Calculated properties

At the PET-OMAD-S (machine-learned potential) level, Sn2PbCdTe4 (space group Cmmm) shows a bulk modulus of 43 GPa.
According to SevenNet-l3i5 (machine-learned potential), Fe9Se4S4 (space group I4/mmm) has a bulk modulus of 100 GPa.
According to MACE-MPA-0 (machine-learned potential), Zn$_{6}$GeO$_{8}$ (space group Fm$\bar{3}$m) has a bulk modulus of 150 GPa.
At the rVV10 level, ZnHg2S3 (space group P1) shows a bulk modulus of 32 GPa.
According to DFT (PBEsol), Sc$_{2}$HfSiO$_{7}$ (space group Cm) has a bulk modulus of 129 GPa.
According to MACE-MPA-0 (machine-learned potential), TaNb3W4 (space group Pmmm) has a bulk modulus of 278 GPa.
At the DFT (PBEsol) level, Mg$_{2}$AgInS$_{4}$ (space group I$\bar{4}$2m) shows a bulk modulus of 60 GPa.
According to DFT (PBEsol), Pb$_{3}$SSe$_{2}$ (space group C2/m) has a bulk modulus of 56 GPa.
According to r2SCAN+D3(BJ), AlSCl (space group P3m1) has a bulk modulus of 29 GPa.
According to PET-OMat-S (machine-learned potential), Al5Ga3P2Sb6 (space group Pm) has a bulk modulus of 52 GPa.
According to DFT (r2SCAN), Ni (nickel) has a bulk modulus of 218 GPa. In the lab, it shows a bulk modulus of 177 GPa (polycrystal, 293 K, soft).
At the DFT (PBEsol) level, V$_{2}$AlC (vanadium aluminum carbide) (space group R3m) shows a bulk modulus of 181 GPa. As measured, V2AlC (P63/mmc) has a bulk modulus of 201 GPa (powder, synchrotron X-ray diffraction in diamond-anvil cell).
At the SevenNet-l3i5 (machine-learned potential) level, BaSrIn$_{2}$I$_{6}$ (space group R3) shows a bulk modulus of 6 GPa.
According to MACE-MPA-0 (machine-learned potential), Mg$_{2}$Pd$_{3}$As$_{2}$ (space group C2/m) (remark: doubtful: it relaxed to a cell whose proportions differ from the given one's by over 8%) has a bulk modulus of 84 GPa.
According to DFT (PBEsol), Cd2ZnO3 (space group Imm2) has a bulk modulus of 116 GPa.
According to PET-OMat-S (machine-learned potential), Cs4RbCuSb2 (space group R-3m) has a bulk modulus of 12 GPa.
According to PET-OMAD-S (machine-learned potential), TiAuZn$_{2}$ (space group Fm$\bar{3}$m) has a bulk modulus of 134 GPa.
At the MACE-MPA-0 (machine-learned potential) level, WIrCo$_{2}$ (space group Cmcm) shows a bulk modulus of 309 GPa.
According to MACE-MPA-0 (machine-learned potential), Cu8GaSiGe (space group Imm2) has a bulk modulus of 116 GPa.
According to PET-MAD-S 1.6 (machine-learned potential), Al$_{6}$AsSb$_{5}$ (space group C2) has a bulk modulus of 53 GPa.
According to MACE-MPA-0 (machine-learned potential), SrAg$_{2}$GaGe (space group I4mm) has a bulk modulus of 55 GPa.
At the DFT (PBEsol) level, ZrTiPdIn (space group P4mm) shows a bulk modulus of 123 GPa.
According to SevenNet-0 (machine-learned potential), LaNi$_{2}$Pt$_{2}$Ga$_{6}$ (space group Amm2) has a bulk modulus of 115 GPa.
At the EAM (force field) level, TiFeCuAl (space group F$\bar{4}$3m) shows a bulk modulus of 92 GPa.